Ag2 Al1 Ba1 [No. 166] by PET-OMat-S (machine-learned potential) => c44 9.35 GPa, ν_VRH 0.323, vL (polycrystal) 3.279 km/s, transverse acoustic velocity vT in polycrystalline form 1.677 km/s, Debye temperature from elastic constants 185.6 K
Pt1 Si3 Ti4 [No. 6], -3% [001] uniaxial strain by SevenNet-l3i5 (machine-learned potential) => elastic strain energy 3.373 meV/atom, axial stress under uniaxial loading (tensile positive) -2.251 GPa
Si4 Ta5 Ti1 Zr2 [No. 35], -2% [010] uniaxial strain by r²SCAN => longest Si bond length in the first coordination shell 2.685 angstrom, mean lateral strain ε_lat 0.501 %
gray tin (tin), 6 GPa by r²SCAN => volume 31.8 A^3/atom; vs experiment: Sn (Fd-3m) at ambient pressure: volume 34.19 Å³/atom (diffraction)
Sr3ZrTi2O9 [P4/mmm] by HSEsol => calculated bandgap energy 3.16 eV
Ni2 Pt1 [No. 71], -3% [100] uniaxial strain, lateral dimensions fixed by MEAM (force field) => elastic strain energy 14.10 meV/atom, axial stress under uniaxial loading (tensile positive) -12.98 GPa
Co6 Li1 P4 [No. 187] by PET-OMAD-S (machine-learned potential) => volume 10.8 A^3/atom
Fe2 Mn1 [No. 12], -2.4% [001] uniaxial strain by MEAM (force field) (remark: doubtful) => elastic strain energy 3.351 meV/atom, axial stress under uniaxial loading (tensile positive) -3.891 GPa
Be1 Pt1 Se3 [No. 63], 4 GPa by r2SCAN+rVV10 => average DOS within approximately ±0.2 eV of the Fermi level 0.184 states/eV per atom
CoAgCu [Imm2] by LDA (remark: doubtful: the average over energy may be far from the value at the Fermi level itself, and can even change the other way) => average DOS within approximately ±0.2 eV of the Fermi level 1.408 states/eV per atom
Co1 O6 Pb2 V1 [No. 12] by PBE+U => lattice constant a 9.442 angstrom, unit cell dimension b 5.652 angstrom, unit cell dimension c 5.707 angstrom, lattice angle β of the conventional cell 126.5 deg
Zr3SiO8 [Amm2] by HSE06@PBE => calculated bandgap energy 5.31 eV